First-principles data

WTa2S2Se4 [P3m1] | r²SCAN+D3(BJ) | electronic DOS in a window of about ±0.2 eV centered on the Fermi energy: 0.517 states/eV per atom
PtWSe4 [C2/m] | rVV10 | electronic DOS in a window of about ±0.2 eV centered on the Fermi energy: 0.531 states/eV per atom
ZnGa2GeO6 [R3, rhombohedral], on the lattice of ZnIn2GeO6 | HSE | computed E_gap: 3.11 eV
CaNi3SiGe3O12 [R-3, rhombohedral] | PET-OMat-S (machine-learned potential) (remark: without LO-TO splitting) | highest phonon wavenumber at q = 0 (without LO–TO splitting): 712 1/cm
Sr3PtAl2InPb2 [Amm2] | GGA-PBEsol | volume per atom: 26.0 Å3/atom
intermetallic Ti5Ru3 [P4/mmm, tetragonal] | SCAN (remark: doubtful: it includes the strain energy of another functional's geometry) | E_form: -0.69 eV/atom
lead tin zinc telluride (PbSn2ZnTe4) [Pmm2, orthorhombic] | TPSS (remark: doubtful: it includes the strain energy of another functional's geometry) | E_form: -0.26 eV/atom
potassium lanthanum indium chloride (KLaIn2Cl6) [R3, rhombohedral] | MACE-MPA-0 (machine-learned potential) | K0: 12 GPa
intermetallic Ru4NiAl5 [C2/m, monoclinic], on the lattice of Ru4NiSi5 | GGA-PBEsol | average nearest-neighbour interatomic distance: 2.485 Å | average nearest-neighbor distance at the 14-coordinate Al site: 2.674 Å
intermetallic PdSn4 [Ccce, orthorhombic] | r²SCAN | lattice parameter a: 6.483 Å | b-axis lattice constant: 11.67 Å | unit cell dimension c: 6.398 Å | theoretical density: 7.978 g/cc | average nearest-neighbour interatomic distance: 2.800 Å | shortest Pd–neighbor distance in the first coordination shell: 2.800 Å; vs measured: a = 6.442, b = 11.445, c = 6.389 Å (on the paper's own axes)
PS3F [Pc, monoclinic], +2.4% biaxial strain in the (100) plane | r²SCAN+D3(BJ) | electron band mass: 1.42 m_0
MgLi2GeS4 [I-42m, tetragonal], on the lattice of MgLi2SnS4 | r²SCAN-L | hole conductivity effective mass (directional harmonic mean): 1.745 m_0
intermetallic W4Mo3 [I4/mmm, tetragonal], +2% uniaxial strain along [110] | GGA-PBEsol | strain energy: 7.194 meV per atom | σ (uniaxial, tension positive): 7.443 GPa
intermetallic LaCe2In2 [Imm2, orthorhombic], +0.8% uniaxial strain along [100] | GGA-PBEsol | volume per atom: 28.6 Å3/atom
Cd5Be3S7Te [Cm], -3% uniaxial strain along [010] | HSE | computed Eg^dir: 2.157 eV | strain energy: 4.794 meV per atom | σ (uniaxial, tension positive): -2.259 GPa
intermetallic Ta8Co [I4/mmm, tetragonal], -1% biaxial strain in the (001) plane | r²SCAN | lattice parameter a: 9.536 Å | unit cell dimension c: 3.356 Å | theoretical density: 16.40 g/cc | average nearest-neighbour interatomic distance: 2.768 Å | shortest Co–neighbor distance in the first coordination shell: 2.750 Å | distance from Co to its farthest first-shell neighbor: 2.750 Å